Simulation summary

Compound  Symmetry  Case  experiment  Method  Remark  Result
NaYS2 (sodium yttrium sulfide)  R-3m, No. 166  (11-20) face, film thickness 8.0 Å  -  PBE  -  CBM depth below vacuum 2.57 eV
Ba2TaSnO6  P4/mmm, No. 123  Nb_Ta center, 1/4 substitution  -  PBE  -  ΔE_sub 0.26 eV
Cd3SSeTe  P3m1, No. 156  neutral V_Te center, 24-atom simulation cell  -  PBEsol  -  mean outward displacement of first-shell atoms from the defect site -0.348 angstrom; largest displacement of a host atom 0.644 angstrom
ZnSnTe2  P4/mmm, No. 123  -  -  vdW-DF  -  Voigt–Reuss–Hill shear modulus 21.04 GPa; Hill-averaged Young's modulus 53.14 GPa; polycrystalline Poisson's ratio ν (Hill average) 0.263; polycrystalline P-wave velocity 3.351 km/s; vt (polycrystal) 1.900 km/s; Debye temperature derived from elastic moduli 199.6 K
InSb  -  (100) film, about 8 Å thick, with Bi for the outermost Sb  -  PBEsol  -  density of states N(E) averaged over approximately EF ± 0.2 eV 0.512 states/eV per atom
Cu3Au-type Au3Li (111) surface  -  film thickness 4.6 Å  -  r2SCAN+D3(BJ)  doubtful: it includes the strain energy of another functional's geometry  specific surface energy 1.09 J m-2
ordered Sr0.5Ca0.5Cl2  R-3m, No. 166  -  -  rev-vdW-DF2  -  enthalpy of formation -2.67 eV/atom
pyrite-type palladium diselenide (001) surface  -  film thickness 6.2 Å  bulk PdSe2 (Pbca): band gap = 0.4 eV (powder, resistivity)  LDA  -  calculated energy gap 0.00 eV
CeOs4P12  Im-3, No. 204  As_P center, 1/24 substitution  -  PBE  -  calculated ε(lowest unoccupied) − ε(highest occupied) 0.070 eV
TlInP2S7  C2, No. 5  Ge_P center, 25% Ge doping  -  PBE  -  net spin magnetic moment per cell 1 μ_B; largest on-site spin moment 0.274 μ_B
2H-CuInO2  P63/mmc  (11-20) surface, 6.6 Å film  -  PBE  -  calculated direct band gap 0.368 eV
FeCoNi2  Pmmm  (110) surface, 6.0 Å film  -  PBEsol  -  specific surface energy 2.43 J m-2
InGaN2  Pmc21  neutral Ga vacancy, 32-atom cell  In0.5Ga0.5N (alloy, wurtzite, P63mc): band gap = 1.75 eV (film, 295 K, optical absorption)  HSE06@PBE  doubtful  calculated largest energy gap near the Fermi level 0.475 eV
tau-Ni23B6  -  neutral Ni_i center, 29-atom simulation cell  -  PBE  -  net spin magnetic moment per cell 0.420 μ_B; largest on-site spin moment 0.079 μ_B
m-zirconium oxide (010) surface  -  film thickness 10.5 Å  bulk ZrO2 (P21/c): band gap = 5.5 eV  LDA  -  calculated energy gap 2.16 eV
Y3In2AlGa2N8  Cm  -  -  PBEsol  doubtful  average electron effective mass 0.19 m₀
L12 FeCu3  -  -  -  PBEsol  not the ground state  K0 164 GPa
SiSn  Imm2  -  -  PET-OMat-S (machine-learned potential)  -  V/N 27.8 Å^3/atom
PbSi5Ge6  Cm, No. 8  -  -  r2SCAN  -  a 17.50 angstrom; b 3.997 angstrom; cell length c 8.010 angstrom; mass density 4.771 g/cc; average nearest-neighbor distance 2.418 angstrom; ∠(a, c) of the conventional cell 103.3 °
In2GaAsP2  Cc, No. 9  -  -  HSE06+D3(BJ)  doubtful: it includes the strain energy of another functional's geometry  formation energy referenced to the Cmc21 phases of Ga3AsP2 and In3AsP2 5.821 meV atom⁻¹
Ir2PtCu2Al3  Cmm2, No. 35  Zn_Pt center, 1/4 substitution  -  PBE  -  density of states N(E) averaged over approximately EF ± 0.4 eV 0.376 states/eV per atom
NiCu3  R-3m, No. 166  -  -  MACE-MPA-0 (machine-learned potential)  -  enthalpy of formation 0.01 eV/atom
tetragonal LiH2N  -  neutral V_Li center (4-fold site), relative to the pure elements, supercell of 32 atoms  -  PBEsol  -  E_f 3.65 eV
TlGaSSe  -  neutral V_Se center in a sheet, 36-atom simulation cell  -  PBE  doubtful  IP 5.55 eV
Ga2AlAs3  Cmc21, No. 36  -  -  PBEsol  -  lowest zone-center optical phonon frequency (negative if imaginary) 52.54 cm⁻¹
breithauptite (nickel monoantimonide)  -  Sn_Sb center, 1/16 substitution  -  PET-OMAD-S (machine-learned potential)  -  ΔE_sub -0.08 eV
SnBiSbTe4  C2/m, No. 12  -  -  LDA  -  calculated energy gap 0.32 eV
MoRu2Ir2Al4  P3m1, No. 156  neutral V_Al center (next to 6 Al and 4 Ir), relative to the pure elements, supercell of 36 atoms  -  r2SCAN  doubtful: a label or description may not fit the structure that was computed  E_f 1.60 eV
Si4GeC3  P-43m  Sn substituting for Si, 1 in 16  -  PBE  -  a 4.726 angstrom; ⟨dNN⟩ (dopant site, 4-fold coordination) 2.275 angstrom; relative change in mean atomic volume 2.587 %
V2RhCoGe2  Pmn21  (100) surface, 3.7 Å film  -  r2SCAN  -  E_vac − EF 4.66 eV
Cu3N  Pm-3m  neutral F interstitial, 32-atom cell  undoped Cu3N (anti-ReO3, Pm-3m): optical gap = 1.92 eV (UV-vis absorption)  PBEsol  -  calculated ε(lowest unoccupied) − ε(highest occupied) 0.000 eV; calculated largest energy gap near the Fermi level 0.226 eV
ordered Ga0.5Al1.5O3  R3, No. 146  -  Ga0.5Al1.5O3 (alloy, R-3c): band gap = 7.88 eV (film, XPS energy-loss onset)  HSE06@PBE  -  calculated largest energy gap near the Fermi level 6.313 eV; calculated ε(lowest unoccupied) − ε(highest occupied) 6.313 eV